DFT results

[DFT-r2SCAN] Mo₃VS₈ in Imm2 (remark: doubtful: it includes the strain energy of another functional's geometry): enthalpy of formation = -0.99 eV atom⁻¹
[DFT-r2SCAN] ordered Cd₀.₅Zn₀.₅Te in P-4m2, ε_biax = +2.4% in the (110) plane: atomic volume = 32.3 Å3/atom
[DFT-PBEsol] cubic FeF₃ in Pm-3m, ε_biax = +0.8% in the (001) plane: D_calc = 3.210 g/cc, mean nearest-neighbour (NN) spacing = 1.936 Å, shortest Fe–neighbor distance in the first coordination shell = 1.927 Å, longest Fe–X distance (X = first-shell neighbor) = 1.946 Å, lattice strain Δd/d0 of the (001) planes = -0.182 % [measured: unstrained FeF3 (R-3c): density = 3.52 g/cm³ (293 K)]
[DFT-PBEsol] SrScSn₂Si₂ in Amm2, biaxially strained by -1.5% in the (001) plane, cell otherwise fixed: mean density of states in a window of roughly ±0.2 eV centred on EF = 0.437 states/eV per atom, mean biaxial stress (tension positive) = -2.338 GPa
[PET-OMat-S (machine-learned potential)] Mn₂Co₅Pt in P4/mmm: K0 = 157 GPa
[GW (G0W0 from LDA)] K2PdC2 in P-3m1, on the lattice of Rb2PdC2: calculated direct band gap = 1.839 eV [measured: unstrained K2PdC2 (P-3m1): smallest direct gap = 2.55 eV (powder, diffuse reflectance)]
[MACE-MPA-0 (machine-learned potential)] Ta4CN3 in P-3m1: lowest optical-branch frequency at the BZ center (negative for an imaginary mode) = 52.40 1/cm
[MACE-MPA-0 (machine-learned potential)] PdIr3GeSi in Pmma (remark: without LO-TO splitting): highest phonon wavenumber at q = 0 (without LO–TO splitting) = 356 1/cm